Calculated properties

crystal	symmetry	system	method	remark	result	measured
SnGeF4	P21	sheet, 1 layer	r2SCAN+rVV10+SOC	-	hole mass (harmonic mean over directions) 2.349 m_e	-
TiTaRuCo intermetallic	P4mm	(1 1 0) slab, 4.4 Å thick film	GGA-PBE	-	magnetic moment 0.00 μB/atom	-
Al6P2As3Sb	Cm	(010) surface, 18.2 Å film	r²SCAN	-	ionization potential 5.35 eV	-
chromium silicon telluride (CrSiTe₃)	R-3	-	PBE+D3(BJ)	-	lattice constant a 6.742 Å; lattice constant c 19.83 Å; density 5.908 g/cm³; mean distance to the nearest neighbour 2.519 Å; mean spacing of the layers 6.611 Å	a = 6.76, c = 20.67 Å (rhombohedral layered, hexagonal setting, X-ray diffraction), density = 5.621 g/cm³ (hexagonal, calculated from X-ray cell)
MoRu intermetallic	Pm-3m	-	GGA-PBE	-	magnetic moment 0.30 μB/atom	-
Ge2SSe	Pmc21	-	PET-OMat-S (machine-learned potential)	doubtful: it includes the strain energy of another functional's geometry	formation energy -0.23 eV/atom	-
GeSi₉C₄	Cm	Ga_Si (site 4 of 9), substituted fraction x = 1/18	GFN1-xTB (tight binding)	-	density of states within about 0.4 eV of the Fermi level 0.145 states/eV per atom	-
InAlO₃ (indium aluminum oxide)	C2/m	(1 0 0) slab, 12.6 Å thick film	MACE-MPA-0 (machine-learned potential)	-	surface energy 0.41 J/m2	-
Al4PSbAs2	Pm	-	GFN1-xTB (tight binding)	-	volume 22.3 Å³/atom	-
willemite-II silicon nitride	-	V_Si (q = 0), 28-atom simulation cell	GGA-PBEsol	-	net spin moment of the cell 4 μB; largest spin moment on one atom 0.435 μB	-
WMoS₄ (tungsten molybdenum sulfide)	R3m	As_S (site 3 of 4), (0001)-oriented, in-plane biaxial strain of +1%, 1 of 16 sites doped	PBE+D3(BJ)	-	lattice constant a 3.185 Å; lattice constant c 35.30 Å; mean distance from the doped site to its 3 nearest neighbours 2.536 Å; change in volume per atom -1.624 %	-
manganese metal (Mn)	Fm-3m	(1 1 0) slab, 16.1 Å thick film	MEAM (force field)	-	surface energy 1.52 J/m2	-
InGaAl2O6	Cm	-	DFT-LDA	-	volume 10.6 Å³/atom	-
W3MoS8	Cm	-	PBE+D3(BJ)	-	calculated band gap 0.88 eV	Mo0.25W0.75S2 (alloy, P63/mmc): optical gap = 1.9 eV (1 layer, reflectance contrast at room temperature)
InAlS₃ (indium aluminum sulfide)	P6₃/mmc	(10-10) slab, 6.8 Å thick film	HSE06@PBE	-	ionization potential 6.53 eV	-
PdNi	C2/m	(100) surface, 13.0 Å film	EAM (force field)	-	surface energy 1.55 J/m2	-
wurtzite AlP	P63mc	(10-10) surface, 10.1 Å film	GGA-PBEsol	-	surface energy 0.90 J/m2	-
HfTiZr₂O₈ (hafnium titanium zirconium oxide)	C222	Y_Zr, substituted fraction x = 1/6	r²SCAN	-	substitution energy 2.76 eV	-
SnGe (tin germanide)	P-6m2	(0001) slab, 21.1 Å slab, dangling bonds saturated with H	WC	-	work function 4.36 eV	-
IrPt₃Al₆ intermetallic	P3m1	-	GGA-PBEsol	-	density of states within about 0.4 eV of the Fermi level 0.259 states/eV per atom	-
CoPtNi	P3m1	-	EAM (force field)	-	bulk modulus 187 GPa	-
GaInPAs(0 1 0) surface	Pm	18.3 Å thick film	GGA-PBEsol	-	electron affinity 4.11 eV	-
GeSn₃Si₂N₈	Pm	-	GGA-PBE	doubtful	hole mass (harmonic mean over directions) 2.447 m_e	-
indium(III) antimonide (InSb)	-	(100) film, thickness ≈ 12 Å, P substituted for the outermost Sb	GGA-PBEsol	-	work function 4.47 eV	-
In₂PSb(11-20) surface	P3m1	8.7 Å thick film	GGA-PBEsol	-	electron affinity 3.88 eV	-
B₆P₄SbAs	C222	-	MACE-MPA-0 (machine-learned potential)	-	volume 13.1 Å³/atom	-
B4SbP3	P-43m	-	HSE06@PBE	-	calculated band gap 1.58 eV	-
Al₂Ga₄As₅N	Pm	As_Ga (q = 0) (site 1 of 4), 24-atom simulation cell	r²SCAN	-	mean outward shift of the defect site's first shell of neighbours 0.089 Å; largest shift of a host atom 0.236 Å	-
niobium arsenide (NbAs)	I4₁md	(1 0 0) slab, 8.6 Å thick film	rev-vdW-DF2	-	work function 4.81 eV	-
ZrNbN₂ (zirconium niobium nitride)	Pmma	Cᵢ (q = 0), 32-atom host supercell, chemical potentials taken from the elemental phases	revTPSS	doubtful: it includes the strain energy of another functional's geometry	formation energy 5.21 eV	-
gray antimony (Sb)	-	(0001) slab, 14.7 Å thick film	DFT-LDA	doubtful: it includes the strain energy of another functional's geometry	surface energy 0.34 J/m2	-
cubic tungsten(VI) oxide	-	Hᵢ (q = 0), 32-atom simulation cell	HSE	-	calculated widest gap near the Fermi level 1.117 eV; calculated gap between filled and empty levels 1.117 eV; net spin moment of the cell 1 μB; largest spin moment on one atom 0.389 μB	WO3 (P21/c): band gap = 2.6 eV (n-type)